SnSiS2Se2 [Pm], freestanding sheet, 1 layer thick by r²SCAN+D3(BJ) (remark: doubtful: it includes the strain energy of another functional's geometry) → E_form -0.4 eV atom⁻¹
PdPtSn8 [C222] by PET-OMAD-S (machine-learned potential) → E_form -0.3 eV atom⁻¹
SnGeSi2O8 [Pm] by DFT (r2SCAN) → E_form -2.3 eV atom⁻¹
HfTi2SiO8 [Pm] by WC → E_form -3.2 eV atom⁻¹
cubic sodium thioantimonate by DFT (PBEsol) → E_form -0.8 eV atom⁻¹
LuAl3O6 [Cm] by MACE-MPA-0+D3(BJ) (machine-learned potential) → E_form -3.3 eV atom⁻¹
Cu6Zn [C2/m] by PET-OMat-S (machine-learned potential) → E_form 0.0 eV atom⁻¹
Ta4Nb2O15 [Cm] by DFT (r2SCAN) → E_form -3.0 eV atom⁻¹
Bi2Sb2STe5 [Pm], freestanding sheet, 1 layer thick by MACE-MPA-0+D3(BJ) (machine-learned potential) → E_form -0.1 eV atom⁻¹
Zr2TiPdSi4 [Pm] by TPSS → E_form -0.7 eV atom⁻¹
MgY2C2 [P-6m2] by DFT (LDA) (remark: doubtful: it includes the strain energy of another functional's geometry) → E_form 0.3 eV atom⁻¹
A15 V3Sn by PET-MAD-S 1.6 (machine-learned potential) → E_form -0.1 eV atom⁻¹; vs observed: formation enthalpy = -66.9 kJ/mol (cubic, 298 K)
NaLiAl2O4 [C2221] by SevenNet-0 (machine-learned potential) → E_form -2.7 eV atom⁻¹
SnBiSbTe4 [R3m], freestanding sheet, 1 layer thick by r²SCAN+rVV10 → E_form -0.2 eV atom⁻¹
Sn2PbSiGe4 [Pm] by DFT (LDA) → E_form 0.1 eV atom⁻¹
TlAlPAs [Pm] by r²SCAN+SOC (remark: doubtful: it includes the strain energy of another functional's geometry) → E_form -0.2 eV atom⁻¹
ScGaYAlN4 [Pm] by DFT (r2SCAN) → E_form -1.4 eV atom⁻¹
SrSbSe3 [R-3] by rev-vdW-DF2 (remark: doubtful: it includes the strain energy of another functional's geometry) → E_form -0.7 eV atom⁻¹
HfSnO4 [Cmmm] by DFT (PBE) → E_form -2.6 eV atom⁻¹
Na3Y3Se2S4 [P-1] by DFT (PBEsol) → E_form -1.8 eV atom⁻¹
Ti2Ni2GeSi [Pmn21] by DFT (LDA) → E_form -0.8 eV atom⁻¹
vulcanite (copper monotelluride) by PBE+D3 → E_form 0.0 eV atom⁻¹; vs observed: formation enthalpy = -0.1223 eV/atom (powder, 298 K, emf)
ZrTi3N4 [P4/mmm] by MACE-MPA-0 (machine-learned potential) → E_form -1.7 eV atom⁻¹
Si7C6Ge [Cm] by WC (remark: doubtful: it includes the strain energy of another functional's geometry) → E_form -0.1 eV atom⁻¹
Zn2AsBr [R3m] by PET-OMAD-S (machine-learned potential) → E_form -0.3 eV atom⁻¹
PdNiGeSi [Pmn21] by DFT (PBE) (remark: doubtful: it includes the strain energy of another functional's geometry) → E_form -0.4 eV atom⁻¹
TiO [P-6m2] by DFT (PBEsol) → E_form -2.6 eV atom⁻¹; vs observed: TiO (α): formation enthalpy = -542.66 kJ/mol (298 K)
Al4SnSiO10 [Amm2] by MACE-MPA-0 (machine-learned potential) → E_form -2.8 eV atom⁻¹
HfSn2GeO8 [Immm] by DFT (PBEsol) → E_form -2.1 eV atom⁻¹
CSi3 [R3m] by DFT (PBE) (remark: doubtful: it includes the strain energy of another functional's geometry) → E_form 0.3 eV atom⁻¹
Nb2O5 [Pmmn] by RPBE (remark: doubtful: it includes the strain energy of another functional's geometry) → E_form -2.5 eV atom⁻¹; vs observed: Nb2O5 (phase not stated): formation enthalpy = -1905 kJ/mol (298 K)
Pb2FeTaO6 (lead iron tantalate) [Fm-3m] by DFT (r2SCAN) (remark: not the ground state; doubtful: it includes the strain energy of another functional's geometry) → E_form -2.0 eV atom⁻¹